## KAu3S2 in P63/mmc, #194
DFT-r2SCAN results
electronic dielectric constant: 4.97
minimum optical vibrational frequency: -33 cm⁻¹
highest Γ-point phonon frequency including LO–TO splitting: 351 cm⁻¹

## rhombohedral Sb2Se3
r2SCAN+rVV10 results
V/N: 27.2 Å³/atom
observed: Sb2Se3 (Pnma): volume 26.92 Å³/atom (diffraction)

## LaLuSc4Ru2 in Cm, #8
DFT-r2SCAN results
remark: the magnetic order is undecided
largest local moment: 0.06 μ_B
net magnetization: 0.02 T
unsigned degree of spin polarisation at E_F: 4 %
energy advantage of parallel spin alignment over the best alternative arrangement: 0.4 meV per magnetic atom

## KBr3 in P3121, #152
r2SCAN+rVV10 results
V/N: 36.7 Å³/atom

## Li5VO2F4 in P-3m1
DFT-HSE06 results
largest local moment: 1.47 μ_B
net magnetization: 0.00 T
energy advantage of parallel spin alignment over the best alternative arrangement: -76 meV per magnetic atom

## Cs2(HF2)Br in C2/m, #12
r2SCAN+rVV10 results
calculated density: 4.44 g/cm3
formation energy with respect to competing phases: 12 meV per atom
atomization energy per atom: 3.50 eV/atom

## BaIF in Pnma, #62
DFT-r2SCAN results
remark: without LO-TO splitting
ω_max(Γ): 274 cm⁻¹

## TiOBr in Pmmn, #59
HSE06+D3 results
V/N: 18.1 Å³/atom
observed: volume 18.77 Å³/atom (diffraction)

## KLa2PaO6 in P-3m1, #164
DFT-r2SCAN results
magnetization M: 0.00 Bohr magnetons per atom

## Lu5YCu4 in Cm, #8
DFT-r2SCAN results
calculated density: 9.16 g/cm3
formation energy with respect to competing phases: 31 meV per atom
atomization energy per atom: 4.33 eV/atom
electronic density of states at the Fermi level N(E_F): 0.72 per eV per atom

## LaBi2Te2I5 in P21/m
HSE06+D3 results
calculated bandgap: 1.26 eV

## NbOBrCl in C2, gap: HSE06, wavelength: 496, thickness: 500
r2SCAN with independent particles and HSE06's gap results
absorption coefficient at 496 nm: 0.68 per μm
theoretical maximum solar cell efficiency for a film 500 nm thick: 12.3 %
independent-particle electronic dielectric constant: 5.02